We ran DFT (r2SCAN) on Cs2AuCl (P4/mmm) and found that its atomic volume is 37.4 Å3/atom. When LiAg2Ge (Fm-3m) is measured, the volume is 15.82 Å³/atom (diffraction). We ran PET-OMat-S (machine-learned potential) on LiAg2Ge (Fm-3m) and found that its atomic volume is 16.7 Å3/atom. When Rh2CdIn (No. 123) is calculated with optB88-vdW, the atomic volume is 16.8 Å3/atom. When SrNi2Ge2 (No. 69) is calculated with DFT (PBEsol), the atomic volume is 17.3 Å3/atom. When AgBiOSe (P4/nmm) is calculated with HSE06+D3(BJ), the atomic volume is 18.0 Å3/atom. We ran PET-OMat-S+D3(BJ) (machine-learned potential) on BaAg2HfSe4 (I222) and found that its atomic volume is 27.4 Å3/atom. When Sr4P3N (No. 8) is calculated with hybrid DFT (HSE06), the atomic volume is 31.5 Å3/atom. We ran hybrid DFT (HSE06) on V2W3C2N3 (No. 187) and found that its atomic volume is 9.6 Å3/atom. We ran MACE-MPA-0 (machine-learned potential) on MgAlIn2 (No. 119) (-3% isotropic strain within the (001) plane) and found that its atomic volume is 22.3 Å3/atom. Measurements on AuCu3 (Pm-3m) find a volume of 13.08 Å³/atom (diffraction). We ran mBEEF on AuCu3 (No. 194) and found that its atomic volume is 12.7 Å3/atom. When NiCrF6 (No. 148) is calculated with MACE-MPA-0 (machine-learned potential), the atomic volume is 13.4 Å3/atom. We ran rVV10 on AgMg5 (P-62m) and found that its atomic volume is 20.8 Å3/atom. When RbKMgGeO4 (No. 82) is calculated with DFT (PBEsol), the atomic volume is 16.1 Å3/atom. Experimentally, AgInO2 (R-3m) has a volume of 14.63 Å³/atom (diffraction). When 3R-silver indium oxide is calculated with r2SCAN+D4, the atomic volume is 14.6 Å3/atom. We ran r2SCAN+D3(BJ)-ATM on Pt3CuAl2 (No. 156) and found that its atomic volume is 14.5 Å3/atom. When PbSi3Ge4 (No. 160) is calculated with DFT (r2SCAN), the atomic volume is 23.6 Å3/atom. We ran HSE06+D3 on TeSe2 (No. 5) (-0.8% uniaxial strain parallel to [010]) and found that its atomic volume is 30.3 Å3/atom. We ran DFT (r2SCAN) on Ta3NbAsN3 (Cm) and found that its atomic volume is 12.4 Å3/atom. When Mo4SnGeC2 (P-6m2) is calculated with optPBE-vdW, the atomic volume is 14.3 Å3/atom. As measured, CuS (P63/mmc) has a volume of 16.82 Å³/atom (55 K, diffraction). When CuS (P63mc) is calculated with OFR2, the atomic volume is 17.0 Å3/atom. When rocksalt lanthanum monoxide (No. 225) (-1.5% isotropic strain within the (001) plane) is calculated with LAK, the atomic volume is 17.4 Å3/atom. We ran PET-OMat-S+D3(BJ) (machine-learned potential) on Mg2CdHg4Te7 (R3m) and found that its atomic volume is 34.5 Å3/atom. When InGa3BBi5 (R3m) is calculated with PET-OMat-S (machine-learned potential), the atomic volume is 32.4 Å3/atom. We ran DFT (r2SCAN) on Pt6In2N (No. 225) and found that its atomic volume is 15.6 Å3/atom. When RbSnTe2F (No. 11) is calculated with DFT (PBEsol), the atomic volume is 30.1 Å3/atom. We ran hybrid DFT (HSE06) on aluminium niobate (No. 65) (+1.5% uniaxial strain parallel to [100]) and found that its atomic volume is 10.4 Å3/atom. Experiment gives KZnP (P63/mmc) a volume of 24.48 Å³/atom (diffraction). We ran MS1 on KZnP (No. 187) and found that its atomic volume is 24.6 Å3/atom. When Cr3Si-type Mo3Sn is calculated with DFT (r2SCAN), the atomic volume is 16.5 Å3/atom. When MoTiSi3C5 (P3m1) is calculated with DFT (r2SCAN), the atomic volume is 11.4 Å3/atom. When Ca2Co3Au (No. 166) is calculated with hybrid DFT (HSE06), the atomic volume is 18.5 Å3/atom. Experiment gives RbAuS (Cmcm) a volume of 29.63 Å³/atom (diffraction). When RbAuS (Cmcm) is calculated with MACE-MPA-0 (machine-learned potential) (remark: doubtful: it relaxed to a cell whose proportions differ from the given one's by over 8%), the atomic volume is 32.5 Å3/atom. When BaLaTe2 (No. 166) (+2% isotropic strain within the (0001) plane) is calculated with hybrid DFT (HSE06), the atomic volume is 38.5 Å3/atom.